| Crystal | Space group | Case | Functional | Remark | Result |
|---|---|---|---|---|---|
| ordered Ga<sub>1.5</sub>Al<sub>0.5</sub>O<sub>3</sub> | P-1 | - | HSE06 | - | magnetization M 0.00 μB/atom |
| Hg3CdS4 | I-42m | - | derived from HSE06, and from the study of doping limits (r²SCAN+rVV10, against HSE06's band edges) | - | energy span from the hole-doping limit to the electron-doping limit 1.67 eV |
| AcO | P-3m1 | - | r²SCAN+rVV10 | - | bulk modulus B<sub>0</sub> 62 GPa |
| Sc<sub>3</sub>ZnC | Pm-3m | - | r²SCAN | - | magnetization M 0.18 μB/atom |
| Hf<sub>3</sub>WC<sub>4</sub> | R-3m | - | r²SCAN | - | density 13.43 g/cm^3; atomization energy per atom 7.98 eV atom⁻¹; electronic DOS g(E<sub>F</sub>) 0.207 per eV per atom |
| KPb2BiSe4 | R-3m | - | r²SCAN | - | density 6.66 g/cm^3; energy relative to the most stable decomposition products 5 meV/atom; atomization energy per atom 3.15 eV atom⁻¹ |
| CsCa<sub>2</sub>Cl<sub>5</sub> | P-1 | - | r²SCAN+rVV10 | - | shear modulus G 5 GPa; Young modulus 14 GPa |
| NaLa3GeS3 | I4132 | - | the study of doping limits (r²SCAN, against HSE06's band edges) | - | p-type dopability limit above the valence band edge 0.46 eV; depth of the n-type pinning level below the bottom of the conduction band -0.83 eV |
| Tl<sub>2</sub>Ge<sub>3</sub>S<sub>4</sub> | P-3m1 | orbitals: Ge S Tl | r²SCAN+rVV10 | - | E<sub>exf</sub> per unit area 24.0 meV/Å²; Ge s-projected share of the highest occupied states of the isolated monolayer 23 %; relative Ge-p weight at the valence band edge of the isolated layer 11 %; S s-projected share of the highest occupied states of the isolated monolayer 10 %; relative S-p weight at the valence band edge of the isolated layer 41 %; Tl s-projected share of the highest occupied states of the isolated monolayer 0.00 % |
| Mg<sub>5</sub>Bi<sub>2</sub>Te<sub>2</sub> | P4<sub>2</sub>/nmc | (201) surface plane | r²SCAN+rVV10 | - | surface energy per unit area 0.55 J/m2 |
| Lu3Mg2GaGe2O12 | P1 | - | a hybrid's calculation of manganese's light (HSE06 ΔSCF on r²SCAN+U's structure, scaled to measurement) | - | E<sub>em</sub>(Mn²⁺) 2.05 eV |
| BaCu9Al4 | Ima2 | - | r²SCAN | - | surface energy of the most stable facet and termination 0.66 J/m2; work function ϕ of the energetically favoured termination of the easiest-to-form crystal face 2.15 eV |
| Rb<sub>2</sub>TeO<sub>4</sub> | C2/m | - | HSE06 | - | theoretical min. direct gap 4.74 eV; theoretical band gap in the presence of spin-orbit coupling 4.61 eV |
| Sr<sub>2</sub>CuAsTe | P6<sub>3</sub>/mmc | - | an optimally tuned hybrid (PBE-based, with a spin-orbit correction) | - | offset of the lowest direct gap above the band gap, calculated with the optimally tuned hybrid 0.30 eV |
| MnTi<sub>2</sub>O<sub>5</sub> | Pbam | - | r²SCAN | - | theoretical energy gap 1.61 eV |
| CuNb<sub>3</sub>F<sub>18</sub> | R-3 | - | r²SCAN+rVV10 | - | shear modulus G 16 GPa; Young modulus 38 GPa |
| Mg<sub>6</sub>TiO<sub>8</sub> | C2 | (10-1) surface plane | r²SCAN | - | surface energy per unit area 1.04 J/m2 |
| YHO | Pnma | - | r²SCAN | - | average volume per atom 12.5 Å³/atom |
| Cu<sub>2</sub>GeO<sub>3</sub> | P6<sub>3</sub>/m | - | r²SCAN | - | magnetization M 0.00 μB/atom |
| ordered K<sub>1.5</sub>Li<sub>0.5</sub>Mo<sub>3</sub>Se<sub>4</sub> | P-1 | - | r²SCANh | - | theoretical min. direct gap 1.58 eV; theoretical band gap in the presence of spin-orbit coupling 1.45 eV; density 5.29 g/cm^3; energy relative to the most stable decomposition products 35 meV/atom |
| CsKIn2F6 | Pc | - | r²SCAN | - | E<sub>ST</sub> (hole) 1.66 eV; hole polaron level above the VBM 3.28 eV |
| AgCuAl<sub>2</sub>O<sub>4</sub> | R-3m | - | r²SCAN+rVV10 | - | bulk modulus B<sub>0</sub> 185 GPa |
| MgGaS2Cl | P321 | - | HSE06 | - | theoretical energy gap 2.70 eV |
| Cd4Ta3SbO14 | R-3m | (21-31) surface | r²SCAN | may be polar | surface energy per unit area 1.48 J/m2 |
| SrMgSbF | R-3m | - | HSE06 with spin-orbit coupling where it matters, at 300 K | - | density of states effective mass of holes calculated with the HSE06 hybrid functional 0.87 m₀ |
| BaScON | P4/nmm | - | r²SCAN+rVV10 | - | magnetization M 0.00 μB/atom |
| Ni2Cu2Zn3Ge | Pn-3m | (321) surface, no spin | r²SCAN | - | surface energy per unit area 1.38 J/m2 |
| Ba<sub>4</sub>Fe<sub>4</sub>(PO<sub>4</sub>)(SO<sub>4</sub>)<sub>7</sub> | P1 | - | r²SCAN+U | - | density 3.92 g/cm^3; energy relative to the most stable decomposition products 24 meV/atom |
| Sr5Rh2Bi | I4/mcm | - | r²SCAN | - | shear modulus G 18 GPa; Young modulus 44 GPa |
| NaZrPd<sub>6</sub> | P4/mmm | - | r²SCAN | - | average volume per atom 15.9 Å³/atom |
| Yb2TaN3 | C2/c | (11-2) surface | r²SCAN | - | surface energy per unit area 1.20 J/m2 |
| Cs2ZnInBi2 | P-4m2 | - | r²SCAN+rVV10 | - | formation energy from the elements -0.39 eV atom⁻¹ |